{"compound": "LuNi4Cu3O12", "space_group": "Im-3", "method": "r2SCAN", "volume [Å³ per atom]": 9.0}
{"compound": "Ag6Al6MoTi2W", "space_group": "Fmmm", "system": "+2.4% axial strain in the [010] direction", "method": "EAM (force field)", "volume [Å³ per atom]": 17.3}
{"compound": "In5PSb4", "space_group": "Cmmm", "method": "r2SCAN", "volume [Å³ per atom]": 27.6}
{"compound": "Se8Sn2TiW", "space_group": "C2/m", "system": "-1% equibiaxial strain in (001)", "method": "MACE-MPA-0 (machine-learned potential)", "volume [Å³ per atom]": 25.5}
{"compound": "Ca3Cu2O4Cl2", "space_group": "I4/mmm", "system": "-2% biaxial strain in the (100) plane", "method": "PBEsol", "volume [Å³ per atom]": 13.7}
{"compound": "Al3In2N3P2", "space_group": "R3m", "method": "r2SCAN", "volume [Å³ per atom]": 16.0}
{"compound": "CoNi3Se4", "space_group": "P-43m", "method": "PBEsol", "volume [Å³ per atom]": 17.7}
{"compound": "Co3Ni", "space_group": "P-6m2", "system": "-0.5% equibiaxial strain in (0001)", "method": "LDA", "volume [Å³ per atom]": 9.9}
{"compound": "Bi2CsNaO12Ti4", "space_group": "Amm2", "system": "-0.5% equibiaxial strain in (001)", "method": "HSE06", "volume [Å³ per atom]": 14.1}
{"compound": "Cd3Hg2S8Zn3", "space_group": "P3m1", "method": "PET-MAD-S 1.6+D3(BJ) (machine-learned potential)", "volume [Å³ per atom]": 22.9}
{"compound": "Ag2Cu2Pd3", "space_group": "C2/m", "method": "PBEsol", "volume [Å³ per atom]": 14.3}
{"compound": "Ba3Pt4Sc", "space_group": "P4/mmm", "method": "HSE06", "volume [Å³ per atom]": 25.0}
{"compound": "ScTe", "space_group": "P6_3/mmc", "method": "PET-OMAD-S (machine-learned potential)", "volume [Å³ per atom]": 24.3, "measured": "volume 24.71 Å³/atom (293 K, diffraction)"}
{"compound": "Pb3STe4Zn2", "space_group": "R3m", "method": "PBEsol", "volume [Å³ per atom]": 27.7}
{"compound": "rock-salt SbSc", "space_group": "Fm-3m", "method": "optB86b-vdW", "volume [Å³ per atom]": 25.0, "measured": "volume 25.14 Å³/atom (diffraction)"}
{"compound": "V9MoW", "space_group": "Cm", "method": "PBEsol", "volume [Å³ per atom]": 13.4}